{"formula": "Ba2IrRuIn4", "sg": "Amm2", "xc": "r²SCAN", "volume per atom [Å^3/atom]": 26.4}
{"formula": "Ag7Cu", "sg": "I4/mmm", "xc": "HSE", "bulk elastic modulus [GPa]": 91}
{"formula": "Sc2STe2", "sg": "R-3m", "case": "(0001)-plane biaxial strain: +1.6%", "xc": "HSE", "computed VBM–CBM gap [eV]": 0.73}
{"formula": "X2-Y2SiO5", "sg": "C2/c", "case": "+2% biaxial strain in the (001) plane", "expt.": "unstrained Y2SiO5 (C2/c): optical gap = 6.69 eV (8 K)", "xc": "r2SCANh", "computed minimum direct energy gap [eV]": 6.122}
{"formula": "C10H6F6N2O2", "sg": "P-1", "xc": "rVV10", "remark": "doubtful", "me* [m_0]": 2.25}
{"formula": "NbPt2Se5Te", "sg": "P3m1", "xc": "rVV10", "volume per atom [Å^3/atom]": 23.4}
{"formula": "MgIn2P2", "sg": "P63/mmc", "xc": "r²SCAN", "N(E) within ~0.2 eV of EF [states/eV per atom]": 0.036, "shear modulus (VRH average) [GPa]": 35.17, "Hill Young's modulus EH [GPa]": 89.01, "elastic constant C11 [GPa]": 116.4, "elastic constant C12 [GPa]": 38.40, "elastic constant C13 [GPa]": 31.37}
{"formula": "TiRh7", "sg": "Fm-3m", "xc": "r²SCAN", "a-axis length [angstrom]": 7.617, "density [g/cm^3]": 11.55, "average nearest-neighbor distance ⟨dNN⟩ [angstrom]": 2.693, "smallest first-neighbour distance of titanium [angstrom]": 2.693, "maximum distance from Ti to its first-shell neighbors [angstrom]": 2.693}
{"formula": "Er3GaO", "sg": "Pm-3m", "xc": "LDA", "magnetic moment [Bohr magnetons per atom]": 1.43}
{"formula": "β′-AgZn", "expt.": "volume = 15.72 Å³/atom (diffraction)", "xc": "AM05", "volume per atom [Å^3/atom]": 15.2}
{"formula": "ZrMn2Pd9", "sg": "P4/mmm", "xc": "GGA-PBEsol", "N(E) within ~0.4 eV of EF [states/eV per atom]": 0.743, "spin polarisation in the vicinity of the Fermi level [%]": 11.21, "largest local spin magnetic moment μ_spin [μ_B]": 3.816}
{"formula": "Fe2Pt2Ni3", "sg": "Cmmm", "case": "uniaxial strain ∥ [100]: +0.5%", "xc": "GGA-PBEsol", "maximum distance from Pt to its first-shell neighbors [angstrom]": 2.761, "mean lateral strain ε_lat [%]": -0.150}